Computed values

| Formula | Symmetry | System | Functional | Remark | Result | observed |
|---|---|---|---|---|---|---|
| InGaAlP3 | Imm2 | -1% biaxial strain in the (001) plane | PBE+D3(BJ) | - | calculated band gap 1.52 eV | - |
| ordered In₀.₄Ga₀.₆Sb | R3m, No. 160 | - | r2SCAN+rVV10 | - | electronic DOS in a window of about ±0.2 eV centered on the Fermi energy 0.023 states/eV per atom | - |
| Pt₇PdGeSi₇ | Pm, No. 6 | - | DFT (r2SCAN) | - | atomic volume 15.2 Å³/atom | - |
| ordered Hf₀.₇₅Ti₀.₂₅O₂ | Cmmm, No. 65 | - | DFT (r2SCAN) | - | lowest q = 0 optical phonon frequency ν_opt (minus sign if imaginary) -273.2 cm-1 | - |
| ordered Nb₀.₅Ta₀.₅Ge | Pmm2, No. 25 | - | MS2 | doubtful: it includes the strain energy of another functional's geometry | formation energy from the elements -0.29 eV/atom | - |
| vacancy-ordered double perovskite cesium hexachlorostannate | - | on the lattice of Tl2SnCl6 | DFT-PBE | - | average nearest-neighbor distance 2.726 Å; average nearest-neighbor distance at the 12-coordinate Cs site 3.634 Å | - |
| ordered Mg₀.₂Cd₀.₈O | Cm, No. 8 | -1% uniaxial strain along [010] | DFT-PBEsol | - | strain energy 0.279 meV/atom; σ (uniaxial, tension positive) -0.591 GPa | - |
| Fe₂Pt₃Mn₃ | P4mm, No. 99 | - | DFT-PBEsol | doubtful | net magnetization 0.48 μB per atom | - |
| orthorhombic ruthenium diboride | - | - | revPBE | - | electronic DOS in a window of about ±0.2 eV centered on the Fermi energy 0.209 states/eV per atom | - |
| LiLaZnAs₂ | Pmmm, No. 47 | at 5 GPa | optB86b-vdW | doubtful | electronic DOS in a window of about ±0.2 eV centered on the Fermi energy 0.300 states/eV per atom | - |
| nickel monophosphide (NiP) | P6₃/mmc, No. 194 | on the lattice of NiAs | DFT-PBE | without LO-TO splitting | maximum zone-center phonon frequency (no LO-TO splitting) 259 cm-1 | - |
| Nb₃V₃Sn₂ | R32, No. 155 | - | WC | - | formation energy from the elements -0.11 eV/atom | - |
| pseudobrookite-type magnesium dititanate | - | +2% biaxial strain in the (100) plane, other dimensions held | DFT (r2SCAN) | doubtful | conduction-band effective mass 2.02 m₀ | - |
| ZrW4N5 | I4/m | - | DFT-PBEsol | doubtful | electronic DOS in a window of about ±0.2 eV centered on the Fermi energy 0.351 states/eV per atom | - |
| CsCl-type SnSb | Pm-3m | - | DFT (r2SCAN) | - | atomic volume 27.3 Å³/atom | SnSb (Fm-3m): volume = 28.79 Å³/atom (diffraction) |
| HfZrO4 | P-3m1 | +4.5% shear strain between [1-100] and [11-20] | r2SCAN+rVV10 | - | calculated direct band gap 4.761 eV | - |